DFT results

| Formula | Space group | System | Functional | Remark | Result | experimental value |
|---|---|---|---|---|---|---|
| cobalt gold silicide CoAuSi4 | #166 | (11-20) facet, thickness t = 7.8 Å | PET-OMat-S (machine-learned potential) | - | surface energy σ 0.97 J/m² | - |
| face-centered cubic Pt(001) surface | - | thickness t = 9.9 Å | DFT (PBE) | - | WF 5.66 eV | Pt (Fm-3m): work function = 5.65 eV (photoelectric effect and contact potential difference) |
| Al3InP2Sb2(010) surface | #8 | thickness t = 8.4 Å | DFT (PBE) | - | CBM depth below vacuum 4.06 eV | - |
| ordered Cd0.5Mg0.5Te(11-20) surface | #156 | thickness t = 9.1 Å | DFT (PBEsol) | - | CBM depth below vacuum 3.60 eV | - |
| intermetallic LiMg7 | #187 | Zn(Mg) defect (site 1 of 4), on 1 of 28 sublattice sites | DFT (PBEsol) | - | average DOS within approximately ±0.4 eV of the Fermi level 0.385 states/eV per atom | - |
| ordered GeTe0.25Se0.75 | - | 2D sheet | SCAN | doubtful: it includes the strain energy of another functional's geometry | E_mix (reference: GeSe and GeTe sheets of the same type) 7.936 meV per atom | - |
| zirconium tungsten nitride ZrWN2 | #187 | - | DFT (PBEsol) | - | volume 12.5 Å^3/atom | - |
| sodium bismuth sulfide NaBiS2 | #166 | (11-20) facet, thickness t = 12.2 Å | rSCAN | - | calculated VBM–CBM gap 2.00 eV | NaBiS2 (alloy, Fm-3m): band gap = 1.4 eV (nanostructure, optical absorption) |
| cesium rubidium oxide CsRbO | #119 | V(O)[0] defect, 24-atom simulation cell, -0.5% equibiaxial strain parallel to (001) | DFT (PBEsol) | - | mean radial displacement of the defect's first coordination shell (positive outward) 0.170 Å; largest displacement of a host atom 0.231 Å | - |
| zirconium titanium nitride ZrTi2N3 | #164 | - | DFT-LDA | - | average DOS within approximately ±0.4 eV of the Fermi level 0.369 states/eV per atom | - |
| SbI3 | - | 2D sheet | DFT (PBE) | - | avg. NN distance rNN 3.058 Å; distance between the outermost atomic planes 3.575 Å; a-axis lattice constant 7.664 Å; mean bond length at the Sb site for 6-fold coordination 3.058 Å | - |
| cesium gold sulfide Cs4Au6S5 | #157 | Au(S)[0] defect (3-fold site), 30-site supercell, all Δμ = 0 relative to the elemental phases | DFT (PBEsol) | - | defect formation enthalpy ΔHf 2.57 eV | - |
| corundum-type In2O3 | R-3c | (0001) surface, 9.8 Å film | DFT (PBE) | - | CBM depth below vacuum 5.08 eV | In2O3 (Ia-3): electron affinity = 4.45 eV |
| 2H-SiC | #186 | with -0.75% equibiaxial strain applied parallel to (0001) | RPBE | - | calculated maximum gap around the Fermi energy 2.160 eV; calculated energy of the lowest unoccupied state relative to the highest occupied state 2.160 eV | unstrained SiC (2H, P63mc): band gap = 3.3 eV |
| B20 RuSi(001) surface | - | thickness t = 11.7 Å | DFT (r2SCAN) | - | surface energy σ 2.28 J/m² | - |
| LaIr3Ge2 | P6/mmm | - | DFT (PBEsol) | - | average DOS within approximately ±0.4 eV of the Fermi level 0.340 states/eV per atom | - |
| intermetallic NaTl(001) surface | #227 | thickness t = 3.7 Å | DFT (PBEsol) | - | avg. NN distance rNN 3.172 Å; slab thickness between the outermost nuclei 2.551 Å; min. internuclear distance 3.024 Å | - |
| Si | #12 | - | DFT (PBEsol) | - | volume 20.9 Å^3/atom | Si (Fd-3m): volume = 20.02 Å³/atom (diffraction) |
| ordered Hf0.5Zr0.5S2 | #164 | As(S) defect (next to 3 Hf), +1.5% biaxial strain in the (0001) plane, 1/16 doping | DFT (r2SCAN) | doubtful | total magnetization of the cell 0.312 Bohr magnetons; highest spin moment of any atom 0.086 Bohr magnetons | - |
| B2NP | R3m | (11-20) surface, 8.7 Å film | HSE06@PBE | - | calculated direct gap Eg,dir 1.944 eV | - |
| scandium gallium aluminum phosphide ScGaAl2P4 | #123 | with +3% equibiaxial strain applied parallel to (001) | DFT (PBE) | - | average DOS within approximately ±0.4 eV of the Fermi level 0.275 states/eV per atom | - |
| barium manganese germanide BaMnGe | #129 | - | rev-vdW-DF2 | - | calculated VBM–CBM gap 0.00 eV | - |
| C54 TiSi2 | Fddd | neutral Ti vacancy, under +2.4% of biaxial strain in the (001) plane, 36-atom cell | DFT (PBE) | - | average DOS within approximately ±0.4 eV of the Fermi level 0.432 states/eV per atom | - |
| ZnGeO3 ilmenite | - | Al(Ge) defect, on 1 of 8 sublattice sites | PBEsol+D3 | - | calculated energy of the lowest unoccupied state relative to the highest occupied state 0.000 eV | - |